DFT results

- open-framework Si (Si24) in Cmcm: r²SCAN computed E_gap 0.7 eV; vs expt.: band gap = 1.29 eV (powder, optical absorption edge)
- monoclinic YK3F6: r²SCAN energy gain upon hole self-trapping 2.18 eV, ε_STH − ε_VBM 5.28 eV, hole polaron migration barrier 0.244 eV
- ScAgSn in P-62m: r²SCAN net spin moment 0.0 Bohr magnetons per atom
- BiY3O6 in R-3, No. 148, interstitial Zn: the study of a defect (r2SCAN, against HSE06's band edges) defect formation energy E_f (E_F at midgap, most favorable chemical potentials) 2.86 eV, midgap interstitial formation energy E_form relative to the elemental phase 1.79 eV